DFT results

formula & space group & case & functional & result & observed \\
\hline
CNi₈O & No. 123 & +3% uniaxial strain along [001] & PBEsol & electronic DOS in a window of about ±0.2 eV centered on the Fermi energy 1.371 states/eV per atom; degree of spin polarisation around EF -44.17 %; largest atomic spin magnetic moment 0.659 μB; strain energy Es 8.146 meV/atom; uniaxial stress (+ tensile, − compressive) 8.150 GPa & - \\
TaWN2 & Pmm2 & +3% biaxial strain in the (100) plane & PBE & longest W–X distance (X = first-shell neighbor) 2.240 Å; εzz (z normal to the (100) plane) -1.612 % & - \\
HfN₅Nb₂Zr₂ & No. 160 & +1.6% biaxial strain in the (0001) plane, other dimensions held & r2SCAN & electronic DOS in a window of about ±0.2 eV centered on the Fermi energy 0.353 states/eV per atom; strain energy Es 11.12 meV/atom; ⟨σ∥⟩ (tension positive) 9.259 GPa & - \\
AsGa₂P & No. 6 & +1.2% biaxial strain in the (010) plane & PBE & harmonic mean of the directional hole effective masses 0.093 m_0; strain energy Es 3.027 meV/atom; ⟨σ∥⟩ (tension positive) 1.784 GPa & - \\
As₂Ga₇P₄Sb & No. 160 & -0.75% uniaxial strain along [0001] & PBE & strain energy Es 0.579 meV/atom; uniaxial stress (+ tensile, − compressive) -0.959 GPa & - \\
N₄Sc₃Zr & No. 221 & - & r2SCAN & ΔEf -2.18 eV atom⁻¹ & - \\
CrWN2 & P3m1 & P3m1 order with 6% unlike pairs & MACE-MPA-0 (machine-learned potential) & ΔEf -0.35 eV atom⁻¹ & - \\
Fe₅Mn & No. 10 & +0.5% biaxial strain in the (010) plane & PET-OMat-S (machine-learned potential) & strain energy Es 0.534 meV/atom; ⟨σ∥⟩ (tension positive) 1.507 GPa & - \\
Ag₂BrF & No. 38 & at 12 GPa & AM05 & electronic DOS in a window of about ±0.2 eV centered on the Fermi energy 0.029 states/eV per atom & - \\
cuprite cuprous oxide & - & - & rigid-ion Morse (force field) & C11 105.8 GPa; C12 113.9 GPa; C44 19.64 GPa & C11 121 GPa, C12 105 GPa, C44 10.9 GPa (4 K, ultrasonic pulse echo) \\
3R-tungsten disulfide & No. 160 & +2% uniaxial strain along [0001] & r²SCAN+D3(BJ) & volume 18.3 Å^3/atom & unstrained WS2 (R3m): volume 17.74 Å³/atom (diffraction) \\
Fe₂Ni & No. 67 & - & optB86b-vdW & ΔEf 0.02 eV atom⁻¹ & - \\